Computed values

Compound  Space group  System  experiment  Theory  Remark  Result
ilmenite NiTiO3  R-3  -1.5% uniaxial strain along [0001]  unstrained NiTiO3 (R-3): volume 10.08 Å³/atom (diffraction)  DFT (r2SCAN)  not the ground state  atomic volume 9.9 Å^3/atom
La2Rh3Pt  R-3m  -  -  DFT (r2SCAN)  -  D(E) averaged from about 0.2 eV below to about 0.2 eV above EF 0.540 states/eV per atom; Drude plasma energy ħω_p averaged over directions 3.474 eV; free-carrier plasma energy in the ab plane 3.435 eV; ħω_p,c 3.550 eV; bulk resistivity × MFP, directional mean 16.12 10⁻¹⁶ Ω m²; basal-plane ρλ 16.59 10⁻¹⁶ Ω m²
TiLuNO₂  No. 24  -  -  DFT-PBEsol  -  electron effective mass m* 0.70 m0
indium chromium oxide InCrO₂  No. 166  +1.5% biaxial strain in the (11-20) plane, other dimensions held  -  hybrid DFT (HSE06)  doubtful  theoretical energy band gap 0.55 eV